1. rhombohedral AuScSe₂ in R3̄m: HSE06 hybrid DFT HSE06 BTE lattice thermal conductivity κ_L in the best-conducting direction at room temperature 7.33 W/mK
2. Mg3TeSe2 in C2/c: r2SCAN meta-GGA magnetic moment 0.00 μB/atom
3. tetragonal Co₈Ge in I4/mmm: r2SCAN meta-GGA compression modulus 191 GPa
4. wurtz-stannite Li₂CdGeS₄: r²SCAN+rVV10, without spin-orbit coupling, over all directions effective mass of electrons 0.30 m₀
5. monoclinic SrCa₃Hf₄O₁₂ in Pm: HSE06, on the structure from r²SCAN electronic contribution to the relative permittivity at the HSE06 level 3.86
6. monazite-type calcium selenate, temperature: 300, mass of: Ca, mass: 138.9: Boltzmann equation in r²SCAN, with Ca's mass set to 138.9 off-diagonal share of the phonon thermal conductivity at room temperature from r2SCAN Boltzmann transport with one atomic species assigned a different mass 24.95 %, four-phonon scattering fraction for heat-carrying modes at room temperature from the Boltzmann transport equation with r2SCAN and an altered atomic mass for one element 13.1 %, κ-weighted median phonon MFP at room temperature with mass substitution on one element (Boltzmann transport, r2SCAN meta-GGA) 6.9 nm, lattice thermal conductivity along the a axis at room temperature from the Boltzmann transport equation in r2SCAN with the atomic mass of one element changed 1.40 W/mK, κ_L along b at room temperature (r2SCAN, phonon BTE, modified mass for one element) 1.33 W/mK, κ_L along c at room temperature (r2SCAN BTE, mass of one atomic species changed) 1.35 W/mK
7. monoclinic TaNbC₂(101) in C2/m: r2SCAN meta-GGA work function φ 3.58 eV
8. rhombohedral TlErS₂ in R3̄m: a thermal average over PBEsol's bands (fitted to HSE06's) electron conductivity effective mass (HSE06) 0.837 m₀
9. rhombohedral Mg₂GaSbO₆(21̄1̄6) in R3: r2SCAN meta-GGA γ_surf 1.63 J m⁻²
10. tetragonal silver thiogallate (AgGaS₂) in I4̄2d, temperature: 300: Boltzmann equation in PET-MAD, on a structure that the potential relaxed and DFT didn't off-diagonal share of the lattice thermal conductivity at room temperature in an MLIP-based BTE calculation 13.49 %, four-phonon scattering rate normalized to the total rate for heat-carrying phonons at room temperature (BTE with MLP force constants) 29.9 %, mean free path above which phonons carry half of the heat at room temperature (Boltzmann transport, machine-learned potential) 9.2 nm, κ_ph(300 K) along a from Boltzmann transport with a machine-learned force field 0.96 W/mK, lattice thermal conductivity along the b axis at room temperature from the Boltzmann transport equation with a machine-learning potential 0.96 W/mK, lattice thermal conductivity along [001] at room temperature obtained by solving the BTE with MLIP force constants 0.82 W/mK [measured: thermal conductivity 1.5 W/(m K) (in the basal plane, 300 K), thermal conductivity 1.4 W/(m K) (along c, 300 K)]
11. tetragonal Ni₅Pt₄ in I4/mmm: r2SCAN meta-GGA magnetic moment 0.65 μB/atom
12. Ga2Ge2O7 in P21/c: the Bethe-Salpeter equation (on r²SCAN's bands) lowest singlet exciton binding energy from the Bethe–Salpeter equation 0.382 eV, first bright exciton's oscillator strength in its most strongly absorbed polarisation 1.1 per nm³, total oscillator strength of the lowest bright exciton 0.37 per nm³, offset above S_1 of the lowest singlet exciton that is not optically dark 0.000 meV, first bright exciton energy above S_1 54 meV